Computed values

Q: What does GW (G0W0 from r²SCAN) give for monoclinic Cu2GaAlSe4 (space group Pc, #7) (start: r²SCAN)?
A: The calculated bandgap is 1.27 eV.
Experimentally, CuAl0.5Ga0.5Se2 (alloy) has a band gap of 2.21 eV (single crystal, 10 K, from A exciton series, wavelength-modulated reflectivity).

Task: estimate the r2SCAN meta-GGA result for tetragonal BaSrMo2O6 (space group P4/mmm, #123).
Answer: total magnetic moment per atom 0.00 μB/atom

Q: What does r2SCAN meta-GGA give for cubic Ba2CaUO6 (space group Fm-3m, #225)?
A: The total magnetic moment per atom is 0.00 μB/atom.

Task: estimate the r2SCAN meta-GGA result for tetragonal Ta2Nb3Os4 (space group I4/mmm, #139).
Answer: formation energy -0.24 eV/atom

Task: estimate the r2SCAN meta-GGA result for BaNiO3-type barium zirconium selenide.
Answer: total magnetic moment per atom 0.00 μB/atom

Task: estimate the DFT (PBE) result for rhombohedral LiScS2 (space group R-3m, #166).
Answer: total magnetic moment per atom 0.00 μB/atom

Q: What does r2SCAN meta-GGA give for cubic perovskite barium ruthenate (space group Pm-3m, #221) (ISPIN = 1)?
A: The mean atomic volume is 12.8 Å3/atom.
Experimentally, BaRuO3 (R-3m) has a volume of 13.78 Å³/atom (diffraction).

Task: estimate the HSE06 hybrid DFT result for SrMgSn (space group P63mc).
Answer: calculated bandgap 0.00 eV

Q: What does r2SCAN meta-GGA give for rhombohedral K4Au3I (space group R-3m, #166)?
A: The total magnetic moment per atom is 0.00 μB/atom.

Q: What does r2SCAN meta-GGA give for orthorhombic ordered Cs0.6Na0.4Br (space group Cmmm, #65)?
A: The mean atomic volume is 39.1 Å3/atom.

Q: What does DFT (PBE) give for TiIrAl (space group P63/mmc)?
A: The total magnetic moment per atom is 0.00 μB/atom.

Q: What does r2SCAN meta-GGA give for BaCd2Sb2 (space group P-3m1)?
A: The total magnetic moment per atom is 0.00 μB/atom.

Task: estimate the HSE06 hybrid DFT result for rhombohedral LiYTe2 (space group R-3m, #166).
Answer: calculated bandgap 1.59 eV

Task: estimate the r2SCAN meta-GGA result for layered antiperovskite Na4OI2.
Answer: bulk modulus K 24 GPa
In experiments on Na4OI2 (I4/mmm), the bulk modulus is 52 GPa (tetragonal).

Task: estimate the r2SCAN meta-GGA result for AcCu3Tc4O12 (space group Im-3).
Answer: calculated bandgap 0.00 eV

Q: What does HSE06 hybrid DFT give for orthorhombic Rb2PdBrF3 (space group Amm2, #38)?
A: The calculated minimum direct band gap is 2.98 eV.

Q: What does a learned potential, on a structure that the potential relaxed and DFT didn't give for triclinic LiGdO2 (space group P-1, #2)?
A: The volume after relaxation with a machine-learning interatomic potential instead of DFT is 12.78 Å3/atom, the E_f (MLIP energy and geometry, not DFT-relaxed) is -3.110 eV/atom and the MLP-predicted formation energy with respect to competing phases for a structure relaxed by the MLP only, without DFT is 54 meV per atom.

Task: estimate the AFQMC on cohesion (against r²SCAN+rVV10) result for Tl2HgGeTe4 (space group I-42m).
Answer: AFQMC correction to E_coh -0.10 eV/atom

Q: What does r²SCAN+D4 give for monoclinic ordered BiI0.5Br0.5 (space group C2/m, #12)?
A: The total magnetic moment per atom is 0.00 μB/atom.

Task: estimate the an optimally tuned hybrid (PBE-based) result for anticotunnite rubidium sulfide.
Answer: tuned short-range Hartree–Fock exchange fraction 36.2 % and quadratic spread of the Wannier function used to tune the functional 2.54 Å²

Task: estimate the r²SCAN+rVV10 result for rhombohedral Li2MgF4 (space group R-3m, #166).
Answer: formation energy -3.33 eV/atom

Q: What does r2SCAN meta-GGA give for tetragonal magnesium silver antimonide (space group P4/nmm, #129)?
A: The DOS at the Fermi level is 0.292 per eV per atom.

Q: What does r²SCAN+U give for triclinic Li4Fe3VO8 (space group P1, #1) (remark: the magnetic order is undecided)?
A: The largest atomic magnetic moment is 3.72 Bohr magnetons, the Js is 0.00 T and the lowest energy among non-FM spin configurations, referenced to FM is -124 meV per magnetic atom.

Task: estimate the r2SCAN meta-GGA result for monoclinic LaCd4Bi4 (space group C2/m, #12).
Answer: total magnetic moment per atom 0.00 μB/atom

Task: estimate the r²SCAN+D4 result for rhombohedral SbSI3Cl6 (space group R-3m, #166).
Answer: formation energy -0.40 eV/atom

Task: estimate the r²SCAN+rVV10 result for CaMnNH (space group R-3m).
Answer: largest atomic magnetic moment 3.47 Bohr magnetons and Js 0.00 T

Q: What does an optimally tuned hybrid (PBE-based) give for CsLu2F7 (space group Cmmm)?
A: The tuned short-range Hartree–Fock exchange fraction is 45.3 % and the quadratic spread of the Wannier function used to tune the functional is 0.59 Å².

Task: estimate the DFT (PBEsol) result for trigonal EuAc3O4Se2 (space group P3m1, #156).
Answer: Hubbard-I f-to-conduction-band excitation energy 8.1 eV

Q: What does r2SCAN meta-GGA give for cubic CdNpF6 (space group Fm-3m, #225)?
A: The largest atomic magnetic moment is 2.57 Bohr magnetons and the Js is 0.00 T.

Task: estimate the r2SCAN meta-GGA result for orthorhombic NaBC3 (space group Cmmm, #65).
Answer: formation energy -0.11 eV/atom

Q: What does r2SCAN meta-GGA give for hexagonal LuAgAl (space group P-62m, #189)?
A: The shear modulus G is 41 GPa and the Young's modulus is 106 GPa.

Task: estimate the r2SCAN meta-GGA result for orthorhombic lead metavanadate (space group Pnma, #62).
Answer: mean atomic volume 12.7 Å3/atom